Volume: theory against experiment

### PrAlO3 (R-3c)
| source | value | notes |
|---|---|---|
| r2SCAN | 10.72 Å³/atom | calculated |
| PBEsol | 10.47 Å³/atom | calculated |
| HSE06 | 10.69 Å³/atom | calculated |
| vdW-DF-cx | 10.72 Å³/atom | calculated |
| r2SCAN+D3 | 10.65 Å³/atom | calculated |
| expt. | 10.78 Å³/atom | diffraction |

### gamma-FeO(OH) (Cmc21)
| source | value | notes |
|---|---|---|
| r2SCAN | 9.24 Å³/atom | calculated |
| r2SCAN+U+rVV10 | 9.21 Å³/atom | calculated |
| r2SCAN+U | 9.35 Å³/atom | calculated |
| PBE | 9.4 Å³/atom | calculated |
| r2SCAN+rVV10 | 9.1 Å³/atom | calculated |
| expt. | 9.32 Å³/atom | diffraction |
| expt. | 9.31 Å³/atom | diffraction |

### Ti3Cu (P4/mmm)
| source | value | notes |
|---|---|---|
| PET-OMAD-S (machine-learned potential) | 15.19 Å³/atom | calculated |
| r2SCAN | 15.69 Å³/atom | calculated |
| PBE | 15.89 Å³/atom | calculated |
| PBEsol | 15.22 Å³/atom | calculated |
| HSE06 | 15.8 Å³/atom | calculated |
| expt. | 15.53 Å³/atom | diffraction |

### NdCo4B (P6/mmm)
| source | value | notes |
|---|---|---|
| PBE | 12.81 Å³/atom | calculated |
| r2SCAN | 12.76 Å³/atom | calculated |
| expt. | 12.84 Å³/atom | diffraction |

### C4H5EuN2O7S (P21/c)
| source | value | notes |
|---|---|---|
| r2SCAN+rVV10 | 10.46 Å³/atom | calculated |
| expt. | 10.64 Å³/atom | 293 K, diffraction |

### C20H22Br2N2O2 (P-1)
| source | value | notes |
|---|---|---|
| r2SCAN+rVV10 | 9.72 Å³/atom | calculated |
| expt. | 10.10 Å³/atom | 113 K, diffraction |

### C7H5NO5Sr (P-1)
| source | value | notes |
|---|---|---|
| r2SCAN+rVV10 | 9.9 Å³/atom | calculated |
| expt. | 10.21 Å³/atom | 293 K, diffraction |

### BaTm2NiO5 (Immm)
| source | value | notes |
|---|---|---|
| PBE | 13.44 Å³/atom | calculated |
| r2SCAN+U | 13.2 Å³/atom | calculated |
| expt. | 13.41 Å³/atom | diffraction |
| expt. | 13.41 Å³/atom | diffraction |
| expt. | 13.41 Å³/atom | diffraction |

### hilgardite-type Eu2B5O9Br
| source | value | notes |
|---|---|---|
| r2SCAN | 12.48 Å³/atom | calculated |
| expt. | 12.48 Å³/atom | diffraction |

### C7H6ClNO5 (P-1)
| source | value | notes |
|---|---|---|
| r2SCAN+rVV10 | 10.21 Å³/atom | calculated |
| expt. | 10.83 Å³/atom | 118 K, diffraction |

### CeInOS2 (P4/nmm)
| source | value | notes |
|---|---|---|
| r2SCAN | 19.94 Å³/atom | calculated |
| expt. | 20.14 Å³/atom | 300 K, diffraction |

### KNdP4O12 (P21)
| source | value | notes |
|---|---|---|
| r2SCAN | 13.78 Å³/atom | calculated |
| r2SCAN0 | 13.63 Å³/atom | calculated |
| expt. | 13.72 Å³/atom | diffraction |